Computed values

With SOGGA11, we obtain for Mg5Zr3 in I4/mmm a near-Fermi-level density of states (DOS, window half-width ≈ 0.2 eV) of 1.088 states/eV per atom.
Calculations on BiIn2Se in Imma with PET-OMat-S (machine-learned potential) yield an E_f of -0.17 eV/atom.
With LAK, we obtain for PdPtSi in Pnma (remark: doubtful: it includes the strain energy of another functional's geometry) an E_f of -0.69 eV/atom.
Calculations on Co6N in P-31m with LDA yield a net magnetic moment μ of 1.04 μB per atom.
With PBEsol, we obtain for Ti3MoC4 in R-3m an E_f of -0.73 eV/atom.
Calculations on BrHOSr in P63mc with SevenNet-0 (machine-learned potential) yield an incompressibility of 32 GPa.
With PBEsol, we obtain for Al3NiY3Zn2 in P-62m (under uniaxial strain of +1% in the [0001] direction) a near-Fermi-level density of states (DOS, window half-width ≈ 0.2 eV) of 0.718 states/eV per atom, a strain energy E_s of 0.243 meV atom⁻¹ and an axial stress under uniaxial loading (tensile positive) of 0.258 GPa.
With mBEEF, we obtain for As2GaNi7 in I4/mmm (under biaxial strain of -1% in the (001) plane) a near-Fermi-level density of states (DOS, window half-width ≈ 0.2 eV) of 0.413 states/eV per atom.
Calculations on ordered Cd0.2Zn0.8S0.4Te0.6 in Cm with r²SCAN yield an electron effective mass m* of 0.14 m0.
With PBEsol, we obtain for BaPt2Si in P63/mmc (remark: without LO-TO splitting) a top zone-centre optical mode of 304 cm⁻¹.
Calculations on Mg2O3Zn in I4/mmm (under biaxial strain of +1% in the (100) plane) with LDA yield a strain energy E_s of 2.157 meV atom⁻¹ and a mean in-plane stress (negative in compression) of 3.673 GPa.
Calculations on Al3GaN7Sc3 in R3m (under uniaxial strain of -1% in the [1-100] direction) with HSE06 yield a calculated E_g^dir of 3.092 eV.
Calculations on SnGa4S7 in Pc (-1% biaxial strain in the (001) plane) with HSE06 yield a calculated electronic band gap of 3.41 eV. As measured, unstrained SnGa4S7 (Pc) has a band gap of 3.1 eV.
Calculations on MnN2Se2 in P-3m1 (+1.5% biaxial strain in the (0001) plane) with r²SCAN+rVV10 yield a net magnetic moment μ of 0.60 μB per atom.
Calculations on monoclinic Ba2BiO6Ta (under biaxial strain of +1.5% in the (010) plane) with r²SCAN yield a strain energy E_s of 4.921 meV atom⁻¹ and a mean in-plane stress (negative in compression) of 3.471 GPa.
Calculations on BaBi2 in Fd-3m with r²SCAN yield an E_f of -0.65 eV/atom.
Calculations on NbTa2W5 in Cmmm with rev-vdW-DF2 (remark: doubtful: it includes the strain energy of another functional's geometry) yield an E_f of -0.08 eV/atom.
Calculations on Fe2Pt2PdNi in P4mm with BLYP yield a near-Fermi-level density of states (DOS, window half-width ≈ 0.2 eV) of 0.967 states/eV per atom, a spin polarization ratio near the Fermi energy of -56.24 % and a highest spin moment of any atom of 2.890 μ_B.
Calculations on ReAl in Pm-3m (on the lattice of MnAl) with LAK yield a near-Fermi-level density of states (DOS, window half-width ≈ 0.2 eV) of 1.037 states/eV per atom and a Fermi-surface average of v_F of 5.611 10⁵ m/s.
With r²SCAN, we obtain for Al4IrNi2Ru in Pmm2 (under biaxial strain of +2.25% in the (001) plane) a mean in-plane stress (negative in compression) of 7.902 GPa.
Calculations on CoNi3 in P-6m2 with N12 yield a net magnetic moment μ of 0.83 μB per atom. Measurements on CoNi3 (Fm-3m) find a saturation moment per atom of 0.9 μB (extrapolated to 0 K and infinite field, magnetic induction).
Calculations on Al2Fe3Si in P-3m1 ((0001)-plane biaxial strain: +2%, cell clamped out of plane) with PBEsol (remark: doubtful) yield a strain energy E_s of 13.93 meV atom⁻¹.
Calculations on In4Ti5 in I4/mmm with PBEsol yield an E_f of -0.15 eV/atom.
With MACE-MPA-0 (machine-learned potential), we obtain for CoCuO4 in I41md (under 4 GPa) a cell volume per atom of 9.3 A^3/atom.
Calculations on Ba3Mg2Cu2As4 in P-3m1 (+2% uniaxial strain along [11-20]) with B1WC (remark: doubtful: the step to a band edge, which was taken from another method's bands, may not hold here) yield a calculated electronic band gap of 1.03 eV.
Calculations on C2SiTa in P3m1 (under biaxial strain of +1.6% in the (0001) plane) with PBEsol yield a cell volume per atom of 12.4 A^3/atom.
With HSE06, we obtain for C2Cr3MoNb in Cm (under uniaxial strain of -2% in the [001] direction) a strain energy E_s of 2.185 meV atom⁻¹ and an axial stress under uniaxial loading (tensile positive) of -3.107 GPa.
With HSE06+BSE, we obtain for CsRbH2Cl4 in I422 (at 1.5 GPa) a n(589 nm) with excitonic effects of 1.782.
With HSE06, we obtain for ordered Cd2Ge0.5Si0.5O4 in P2/m an E_f of -1.54 eV/atom.
Calculations on GeN2Na2 in C2/m with r²SCAN yield a cell volume per atom of 16.2 A^3/atom.
With MACE-MPA-0 (machine-learned potential), we obtain for ordered Cd0.125Zn0.875S0.75Se0.25 in P3m1 an incompressibility of 63 GPa.
With PET-OMAD-S (machine-learned potential), we obtain for C2N2Ti3V in R-3m (remark: without LO-TO splitting) a top zone-centre optical mode of 710 cm⁻¹.